DFT results

Compound, Symmetry, System, Theory, Remark, Result, observed
B2PSb, "R3m, #160", "(11-20) face, t_film = 5.2 Å", r2SCAN, -, surface formation energy 1.27 J/m², -
FrScSe2, "P63/mmc, #194", "(11-20) face, t_film = 10.0 Å", r2SCAN, -, electron affinity 2.24 eV, -
Sr6GeN2, C2/m, "(110) surface, 9.5 Å film", r2SCAN, -, E_vac − E_F 2.46 eV, -
CsKPdH4, I-4m2, -, r2SCAN0, -, theoretical max. energy gap near E_F 4.602 eV; theoretical occupied-unoccupied gap 4.602 eV, -
alpha-strontium metasilicate, "C2/c, #15", -, PBEsol, -, heat of formation -3.09 eV/atom, "formation enthalpy -1633 kJ/mol (298 K, Kubaschewski's thermochemical tables)"
Ag2Cu2TeO6, C2/m, "(010) surface, 13.2 Å film", r2SCAN, not the ground state, ionization energy 5.22 eV, -
AgCa2In8, "P4/mmm, #123", "neutral In monovacancy (site 2 of 3), 33-atom host supercell", r2SCAN, -, "avg. 1NN radial relaxation around the defect (+ outward, − inward) -0.062 Å; displacement d_max of the most displaced host atom 0.180 Å", -
Al5Co6Ti, "Cmmm, #65", -, PBEsol, -, compression modulus 196 GPa, -
VMnFeAl, F-43m, "(110) surface, 6.0 Å film", PBEsol, doubtful, magnetic moment per atom 0.54 μB/atom, -
MgO3V, "Cmcm, #63", "Ru on the Mg site, site fraction 1/6", HSE06, -, theoretical max. energy gap near E_F 2.274 eV; theoretical occupied-unoccupied gap 2.274 eV; net spin magnetisation per cell 6 μ_B; maximum spin magnetic moment on a single atom 0.814 μ_B, -
Mg3Rh2Zn4, "C2/m, #12", "(100) face, t_film = 16.6 Å", r2SCAN, -, avg. NN distance r_NN 2.638 Å; extent of the slab's atomic coordinates along the surface normal 15.79 Å; minimum interatomic distance 2.515 Å, -
Al2GeSe, "I-42d, #122", -, r2SCAN+rVV10, doubtful: it includes the strain energy of another functional's geometry, heat of formation -0.42 eV/atom, -